TaNb3PN3 [Cm]
functional: HSE06
E_f: -1.03 eV per atom

monoclinic As₃Cu₂PSn₂Y₂ [Cm, monoclinic]
functional: PBEsol
E_f: -0.61 eV per atom

monoclinic Al₂Ga₂InP₅ [Cm, monoclinic]
functional: PBEsol
mean atomic volume: 21.2 Å³/atom

trigonal BaO₈Sb₂Zr [P3̄m1, trigonal]
functional: HSE06
lowest Γ-point phonon frequency excluding acoustic modes (imaginary reported as negative): -67.76 1/cm

tetragonal AgCl₄Cs₅ [I4/mmm, tetragonal], under uniaxial strain of -1.6% in the [001] direction
functional: HSE06
mean atomic volume: 45.6 Å³/atom

BaSiF6 [R-3m], +3% uniaxial strain along [0001], other dimensions held
functional: PBEsol
calculated band gap: 7.44 eV

orthorhombic BeSeTe₄Zn₄ [Imm2, orthorhombic]
functional: r²SCAN
remark: without LO-TO splitting
highest Γ-point phonon frequency: 439 1/cm

monoclinic O₈PtSSe [Cm, monoclinic], -1.6% isotropic strain within the (010) plane
functional: PET-OMat-S+D3(BJ) (machine-learned potential)
energy relative to the unstrained structure: 1.149 meV atom⁻¹
average in-plane normal stress (+ tensile, − compressive): -0.787 GPa

trigonal CuInSe₂ [P3m1, trigonal]
functional: PBEsol
mean atomic volume: 24.0 Å³/atom
experiment: CuInSe2 (I-42d): volume = 24.30 Å³/atom (293 K, diffraction)

tetragonal HfPd₂Pt [I4/mmm, tetragonal]
functional: r²SCAN
electrical resistivity at 300 K: 11.0 μΩ cm

monoclinic CdClI₂ [C2, monoclinic]
functional: PBEsol
mass density: 4.180 g/cm³
average nearest-neighbor distance: 2.619 Å
a-axis lattice constant: 12.68 Å
b: 6.289 Å
unit-cell edge length c: 9.868 Å
interaxial angle β in the conventional cell: 125.8 deg

tetragonal BrClF₂RbSc [I4/mmm, tetragonal]
functional: r²SCAN
low-frequency dielectric constant: 7.1

RbNaZnF6 [P312]
functional: WC
remark: doubtful: a missing or small moment may come from starting with too little spin, or none
density of electronic states g(E) within roughly 0.2 eV on either side of the Fermi level: 1.482 states/eV per atom

BaPdNiAl [R3m]
functional: BEEF-vdW
E_f: -0.50 eV per atom

triclinic Br₂Cl₄InLiNa₂ [P1, triclinic]
functional: PET-MAD-S 1.6 (machine-learned potential)
E_f: -1.75 eV per atom

orthorhombic F₇KLa₂ [Cmmm, orthorhombic]
functional: PBEsol
average electron effective mass: 0.69 m₀

Zr2SSeTe2 [P3m1], -0.5% uniaxial strain along [11-20]
functional: vdW-DF3-opt2
density of electronic states g(E) within roughly 0.2 eV on either side of the Fermi level: 0.267 states/eV per atom
energy relative to the unstrained structure: 0.207 meV atom⁻¹
uniaxial stress σ (positive in tension): -0.392 GPa

trigonal Co₂CuNb₃ [P3̄m1, trigonal], under uniaxial strain of +2% in the [112̄0] direction
functional: PBEsol
remark: without LO-TO splitting
highest Γ-point phonon frequency: 262 1/cm

tetragonal AgLu₂Pd [P4/mmm, tetragonal], under uniaxial strain of +0.5% in the [110] direction
functional: MACE-MPA-0 (machine-learned potential)
lowest Γ-point phonon frequency excluding acoustic modes (imaginary reported as negative): 54.93 1/cm

monoclinic C₂Zr₃ [C2/m, monoclinic], fixed Ti₃C₂ cell
functional: r²SCAN
density of electronic states g(E) within roughly 0.2 eV on either side of the Fermi level: 0.404 states/eV per atom

stannite Cu2CdGeSe4 [I-42m], +1.6% uniaxial strain along [100]
functional: r²SCAN
mean atomic volume: 23.2 Å³/atom

rhombohedral C₄MoTi₄V₃ [R3m, rhombohedral]
functional: PBEsol
remark: doubtful: the cell is unstable against strain in DFT
single-crystal elastic constant C11: 249.3 GPa
single-crystal elastic constant C12: 179.0 GPa
single-crystal elastic constant C13: 132.8 GPa
single-crystal elastic constant C33: 307.1 GPa
single-crystal elastic constant C44: -6.37 GPa

tetragonal NiPd₂Sc₃ [P4/mmm, tetragonal], under uniaxial strain of -3% in the [110] direction
functional: MACE-MPA-0 (machine-learned potential)
lowest Γ-point phonon frequency excluding acoustic modes (imaginary reported as negative): 70.30 1/cm

cubic AlBaHfIr [F4̄3m, cubic]
functional: PBEsol
remark: doubtful: two programs disagree under PBEsol
E_f: 0.04 eV per atom